We ran PBE+D3(BJ) on B2 HgLi and found that its incompressibility is 43 GPa.
We ran PBE on HgSeTeZn [P3m1] and found that its incompressibility is 41 GPa.
We ran SevenNet-0 (machine-learned potential) on Li3LaPAs [P3m1] and found that its incompressibility is 58 GPa.
We ran PET-OMAD-S (machine-learned potential) on Hf2NbY [Pmm2] and found that its incompressibility is 86 GPa.
When CdMgNa2 [P63/mmc] is calculated with LDA, the incompressibility is 22 GPa.
When CaF2-type nickel disilicide is calculated with LDA, the incompressibility is 167 GPa.
We ran EAM (force field) on Al4NiPt [I422] and found that its incompressibility is 59 GPa.
When osmium diselenide [Pnnm] is calculated with PBE, the incompressibility is 140 GPa.
We ran r²SCAN+D3(BJ) on Zn2SSe [P-4m2] and found that its incompressibility is 75 GPa.
When zinc blende gallium nitride is calculated with GFN1-xTB (tight binding), the incompressibility is 97 GPa. Measurements on GaN (hexagonal, P63mc) find a bulk modulus of 188 GPa.
We ran r2SCAN on Ru2Th [Fd-3m] and found that its incompressibility is 183 GPa.
We ran MACE-MPA-0+D3(BJ) (machine-learned potential) on sodium bismuthate [R3c] and found that its incompressibility is 100 GPa.
When zinc blende GeSi is calculated with r2SCAN, the incompressibility is 84 GPa.
We ran Stillinger-Weber (force field) on Cd2SSe [P-4m2] and found that its incompressibility is 57 GPa.
When Ru3Rh [P-6m2] is calculated with MACE-MPA-0 (machine-learned potential), the incompressibility is 337 GPa.
When zirconium disulfide [P-3m1] is calculated with LDA, the incompressibility is 46 GPa. As measured, ZrS2 (P-3m1) has a bulk modulus of 32.7 GPa (powder, synchrotron XRD without pressure medium).
When HfZrN2 [Fdd2] is calculated with PET-MAD-S 1.6 (machine-learned potential), the incompressibility is 226 GPa.
We ran PET-MAD-S 1.6 (machine-learned potential) on PbZnS2 [R-3m] and found that its incompressibility is 75 GPa.
When bismuth chromite [R32] is calculated with PET-OMat-S (machine-learned potential), the incompressibility is 142 GPa.
We ran r2SCAN on CGeSn2 [P-4m2] and found that its incompressibility is 80 GPa.
We ran PBE on dhcp aluminum [P63/mmc] and found that its incompressibility is 78 GPa. When Al (Fm-3m) is measured, the bulk modulus is 75 GPa (pure, soft).
When O8Si3Sn [C2] is calculated with PBE, the incompressibility is 11 GPa.
We ran SevenNet-l3i5 (machine-learned potential) on AuCu2PtZn4 [Pmmm] and found that its incompressibility is 135 GPa.
We ran GFN1-xTB (tight binding) on Mo2S8TaW [Pmm2] and found that its incompressibility is 58 GPa.
We ran PBE on Pb2MgSeTe2 [P-3m1] (on the lattice of Pb2CdSeTe2) and found that its incompressibility is 40 GPa.
We ran Stillinger-Weber (force field) on mercury sulfide [P63mc] (P63mc starting geometry (form 1)) and found that its incompressibility is 69 GPa. When HgS (phase not stated) is measured, the bulk modulus is 68.6 GPa.
When C6Ta5Ti [Cmmm] is calculated with MACE-MPA-0 (machine-learned potential), the incompressibility is 359 GPa.
When N8Ti7Zr [P2/m] is calculated with MACE-MPA-0 (machine-learned potential), the incompressibility is 248 GPa.
When Cs2GeSnI6 [P4/m] is calculated with PET-OMat-S (machine-learned potential), the incompressibility is 16 GPa.
We ran CHGNet 0.3.0 (machine-learned potential) on Cs2NiF6 [Fm-3m] and found that its incompressibility is 16 GPa.
We ran SevenNet-0 (machine-learned potential) on cadmium telluride [P6422] and found that its incompressibility is 35 GPa. Experiment gives CdTe (phase not stated) a bulk modulus of 42.4 GPa (298 K, adiabatic, from measured elastic constants).
When nickelskutterudite (NiAs3) [Im-3] is calculated with SevenNet-l3i5 (machine-learned potential), the incompressibility is 97 GPa.